As measured, NaFeO2 (Pna21) has an ordered moment of 4.2 μB (β, for Fe, 290 K). Calculations on β-sodium ferrite with vdW-DF2 yield a Fe spin magnetic moment m$_s$ of 3.26 μ_B.

With HSE06, we obtain for PbFeO(BO3) in Pnma a Fe spin magnetic moment m$_s$ of 3.99 μ_B.

Experiment gives FePd3 (Pm-3m) an ordered moment of 2.86 μB (Cu3Au type, for Fe) and an ordered moment of 0.47 μB (for Pd, neutron diffraction). With r²SCAN0, we obtain for L12 FePd3 in Pm-3m a Fe spin magnetic moment m$_s$ of 3.94 μ_B and a Pd spin magnetic moment m$_s$ of 0.34 μ_B.

In the lab, LuFeO3 (P63cm) shows an ordered moment of 2.84 μB (for Fe, 6 K, neutron diffraction). Calculations on orthorhombic LuFeO$_3$ in Pnma with r²SCAN+D3 yield a Fe spin magnetic moment m$_s$ of 3.79 μ_B.

When FeBr2 (P-3m1) is measured, the ordered moment is 3.9 μB (for Fe). With r²SCAN+D4, we obtain for trigonal iron dibromide (FeBr$_2$) in P$\bar{3}$m1 a Fe spin magnetic moment m$_s$ of 3.55 μ_B.

When Fe3P (I-4) is measured, the ordered moment is 1.83 μB (for Fe, neutron diffraction). With r²SCANh, we obtain for Fe3P in I-4 a Fe spin magnetic moment m$_s$ of 2.96 μ_B.

Measurements on BaFeF4 (Cmc21) find an ordered moment of 4.2 μB (for Fe). With r²SCAN+U, we obtain for orthorhombic BaFeF$_4$ in Cmc2$_1$ a Fe spin magnetic moment m$_s$ of 3.42 μ_B.

When FeGe (P213) is measured, the ordered moment is 1 μB (for Fe). Calculations on cubic iron monogermanide with MS2 yield a Fe spin magnetic moment m$_s$ of 0.77 μ_B.

When TbFeO3 (Pnma) is measured, the ordered moment is 4.8 μB (for Fe, 97 K). Calculations on orthorhombic perovskite terbium orthoferrite with PBE0 (remark: 4f moments left out) yield a Fe spin magnetic moment m$_s$ of 3.98 μ_B.

As measured, Cs2NaFeCl6 (Fm-3m) has an ordered moment of 3.4 μB (for Fe, 1.5 K, neutron powder diffraction). Calculations on double perovskite Cs2NaFeCl6 in Fm-3m with optB88-vdW yield a Fe spin magnetic moment m$_s$ of 3.84 μ_B.

In experiments on SrFe2As2 (I4/mmm), the ordered moment is 0.94 μB (for Fe). Calculations on tetragonal strontium iron arsenide (SrFe$_2$As$_2$) in I4/mmm with AM05 yield a Fe spin magnetic moment m$_s$ of 0.00 μ_B.

When FeCO3 (R-3c) is measured, the ordered moment is 5 μB (calcite type, for Fe, neutron diffraction). Calculations on siderite (FeCO3) in R-3c with revPBE+D3 (remark: D3 may have made this false) yield a Fe spin magnetic moment m$_s$ of 3.37 μ_B.

Measurements on FePS3 (C2/m) find an ordered moment of 4.52 μB (monoclinic layered, single crystal, for Fe, 2 K, single-crystal neutron diffraction). With r²SCAN+rVV10, we obtain for monoclinic iron thiophosphate (FePS$_3$) in C2/m a Fe spin magnetic moment m$_s$ of 3.43 μ_B.

Experiment gives FeSO4 (CrVO4 type, Cmcm) an ordered moment of 4.1 μB (for Fe). Calculations on FeSO4 in Pnma with AM05 yield a Fe spin magnetic moment m$_s$ of 3.29 μ_B.

Calculations on orthorhombic iron(III) oxychloride (FeOCl) in Pmmn with rev-vdW-DF2 yield a Fe spin magnetic moment m$_s$ of 3.35 μ_B.

With AM05, we obtain for marcasite-type iron diselenide in Pnnm a Fe spin magnetic moment m$_s$ of 0.00 μ_B.